At the HSE06 hybrid DFT level, rhombohedral ordered CdS₀.₅Se₀.₅ (R3m, rhombohedral) shows a calculated electronic band gap of 1.72 eV.

At the HSEsol level, β-MoSi₂ (uniaxially strained by +2.4% along [11̄00]) shows a calculated electronic band gap of 0.50 eV.

According to HSE06 hybrid DFT, orthorhombic TaVO₅ (Pmm2, orthorhombic) has a calculated electronic band gap of 2.23 eV.

At the vdW-DF-cx level, trigonal CaH₁₂O₆Br₂ (P321, trigonal) (uniaxially strained by -0.5% along [0001]) shows a calculated electronic band gap of 4.34 eV.

According to rev-vdW-DF2, monoclinic Cu₂GeTe₃ (Cc, monoclinic) has a calculated electronic band gap of 0.00 eV.

According to PBEsol+D3(BJ), monoclinic ordered CdS₀.₇₅Se₀.₂₅ (C2/m, monoclinic) has a calculated electronic band gap of 0.00 eV.

At the GGA-PBEsol level, cubic Na₃BiSe₄ (I4̄3m, cubic) shows a calculated electronic band gap of 0.00 eV.

At the AM05 level, rhombohedral ordered Ge₀.₂₅Sn₀.₇₅O₂ (R3m, rhombohedral) shows a calculated electronic band gap of 1.11 eV.

At the HSEsol level, triclinic ordered Hf₀.₇₅Zr₀.₂₅O₂ (P1, triclinic) shows a calculated electronic band gap of 5.65 eV.

According to LAK, trigonal BiSbS₂ (P3m1, trigonal) has a calculated electronic band gap of 0.00 eV.

According to DFT-LDA, orthorhombic PtGe₂Se₃ (Immm, orthorhombic) has a calculated electronic band gap of 0.00 eV.

At the GGA-PBE level, spinel MgRh₂O₄ (ε_biax = -1% in the (111) plane) shows a calculated electronic band gap of 1.10 eV.

At the GW (G0W0 from PBE) level, tetragonal ordered Ti₀.₅Zr₀.₅O₂ (I4̄m2, tetragonal) shows a calculated electronic band gap of 3.75 eV. In the lab, Ti0.5Zr0.5O2 (alloy, Pbcn) shows a band gap of 3.65 eV (diffuse reflectance at room temperature).

According to r2SCAN+D3(BJ), monoclinic BiSbTe₃ (Cm, monoclinic) has a calculated electronic band gap of 0.25 eV.

According to DFT-LDA, orthorhombic perovskite BaTiO₃ (uniaxially strained by +0.75% along [001]) has a calculated electronic band gap of 1.97 eV. In experiments on unstrained BaTiO3 (tetragonal, P4mm), the band gap is 3.3 eV.

At the HSE06@PBE level, cubic Mg₃Ag₂Te₄ (P4̄3m, cubic) shows a calculated electronic band gap of 1.72 eV.

According to HSEsol, beta-GaAlO₃ (uniaxially strained by -1.6% along [100]) has a calculated electronic band gap of 5.20 eV. In experiments on GaAlO3 (alloy, R-3c), the band gap is 6.45 eV (film, XPS energy-loss onset).

According to GGA-PBE, monoclinic CoIr₃Si₄ (Pm, monoclinic) (using the CoNi₃Si₄ cell parameters) has a calculated electronic band gap of 0.00 eV.

According to GGA-PBE, In5AlP6 (Cm) has a calculated electronic band gap of 0.76 eV.

According to GGA-PBE, AuScO3 (C2/c) has a calculated electronic band gap of 1.05 eV.

According to HSE03, trigonal ordered Ga₂.₅Al₀.₅N₂As (P3m1, trigonal) (strained +0.75% in shear between [0001] and [11̄00]) has a calculated electronic band gap of 0.00 eV.

According to PBE+D4+U, cubic Cs₂CuAlI₆ (Fm3̄m, cubic) has a calculated electronic band gap of 0.00 eV.

According to WC, a freestanding sheet of PdNb₂S₃Se₃ (+4.8% in-plane biaxial strain) has a calculated electronic band gap of 0.00 eV.

At the HSE06@PBE level, ilmenite-type ZnGeO₃ (R3̄, rhombohedral) shows a calculated electronic band gap of 4.27 eV.

According to r2SCAN meta-GGA, rhombohedral LiAgTa₂O₆ (R3, rhombohedral) (ε_biax = -1.5% in the (0001) plane) has a calculated electronic band gap of 2.47 eV.

According to DFT-LDA, rhombohedral BiAs (R3m, rhombohedral) (using the SbAs cell parameters) has a calculated electronic band gap of 0.00 eV.

At the HSE06 hybrid DFT level, rhombohedral KPCO (R3m, rhombohedral) shows a calculated electronic band gap of 4.29 eV.

According to DFT-LDA, tetragonal InAs (P4/mmm, tetragonal) has a calculated electronic band gap of 0.00 eV. When InAs (F-43m) is measured, the band gap is 0.36 eV.

At the GW (G0W0 from PBEsol) level, cubic ordered Mg₀.₇₅Zn₀.₂₅O (Pm3̄m, cubic) shows a calculated electronic band gap of 4.49 eV.

At the HSE06@PBE level, tetragonal TaSbO₅ (I4mm, tetragonal) shows a calculated electronic band gap of 3.81 eV.

At the GGA-PBEsol level, monoclinic ordered TiGe₀.₂₅Si₁.₇₅ (C2, monoclinic) (uniaxially strained by +2% along [001]) shows a calculated electronic band gap of 0.00 eV.

According to GGA-PBEsol, monoclinic RuNiGeSi (Pm, monoclinic) ((001)-plane biaxial strain: -3%, cell clamped out of plane) has a calculated electronic band gap of 0.00 eV.